## NaInGeO₄ in No. 82
HSE06 results
calculated band gap: 4.35 eV

## ScAl₄N₅ in No. 119
LDA (VWN) results
calculated band gap: 2.47 eV
observed: Al0.8Sc0.2N (alloy, P63mc): band gap = 5.0 eV (film, absorption edge from spectroscopic ellipsometry)

## MgAgPdAu in No. 47
LDA results
calculated band gap: 0.00 eV

## Cs₂Rb₃H₅ in No. 12
DD-r2SCANH results
calculated band gap: 5.29 eV

## AlBN₂ in No. 26, under 2 GPa pressure
M05 results
calculated band gap: 6.53 eV

## Sn₃GeS₂Se₆ in No. 156, under uniaxial strain of +2.4% in the [1-100] direction
HSE06+D3(BJ) results
calculated band gap: 0.64 eV

## Rb₂NbCl₃F in No. 71
r2SCAN results
calculated band gap: 0.00 eV

## InGaAlN3 in Cmc21
PBEsol results
calculated band gap: 1.39 eV

## Ni₂S in No. 63
rVV10 results
calculated band gap: 0.00 eV

## NaICl₂ in No. 15, -1% isotropic strain within the (001) plane
HSE06 results
calculated band gap: 2.85 eV

## chromium sesquisulfide in No. 167
r2SCAN results
calculated band gap: 0.91 eV
observed: Cr2S3 (R-3): band gap = 0.98 eV (powder, UV-Vis absorption)

## TaPt₂SSe₅ in No. 156, under 1 GPa pressure
HSE06+D3(BJ) results
calculated band gap: 0.00 eV

## MgPt₂Zn₃ in No. 65
LDA results
calculated band gap: 0.00 eV

## AGSe in No. 84, fixed AuGaSe₂ cell
r2SCAN results
calculated band gap: 2.46 eV
observed: unstrained AgGaSe2 (chalcopyrite, I-42d): band gap = 1.8 eV (298 K, direct)

## cotunnite (lead(II) chloride) in No. 62, under 4 GPa pressure
DD-r2SCANH results
calculated band gap: 5.24 eV
observed: PbCl2 (orthorhombic, Pnma) at ambient pressure: band gap = 4.88 eV (298 K)

## Lu₂HfN₃ in No. 164, fixed Y₂HfN₃ cell
r2SCAN+SOC results
calculated band gap: 0.00 eV

## ZnSbO₂F in No. 11
HSE06 results
calculated band gap: 4.06 eV

## Mg₂Ge₂PBi₂As in No. 5
MS2 results
calculated band gap: 0.22 eV

## MgCdSTe in R3m
revTPSS results
calculated band gap: 0.98 eV

## Ga₂Si₂O₇ in No. 12
TM results
calculated band gap: 3.72 eV

## Al2B4As5P in Cm
HISS results
calculated band gap: 1.01 eV

## TaMo₆ in No. 166, -2% isotropic strain within the (0001) plane
HSE06 results
calculated band gap: 0.00 eV

## TiMoGeC₃ in No. 156, +1.6% isotropic strain within the (0001) plane
LDA results
calculated band gap: 0.00 eV

## TiSi₂C₃ in No. 186
PBEsol results
calculated band gap: 1.21 eV

## B2NP in P3m1, at 16 GPa
revM11 results
calculated band gap: 5.03 eV

## BaSr₂Tl₄O₉ in No. 155
PBEsol results
calculated band gap: 0.28 eV

## CaHg₂Zn₂Te₅ in No. 160
PBE0-1/3 results
calculated band gap: 2.14 eV

## MgLaAgSi₂ in No. 119
PBEsol results
calculated band gap: 0.00 eV

## W4MoN5 in P-6m2
r2SCAN results
calculated band gap: 0.00 eV

## BaMg₂SeS₂ in No. 71, under uniaxial strain of -3% in the [001] direction
LDA results
calculated band gap: 1.44 eV

## Y2AsO2 in I4/mmm
r2SCAN+SOC results
calculated band gap: 0.00 eV

## Sc4As3Te in Cmmm
HISS+SOC results
calculated band gap: 0.00 eV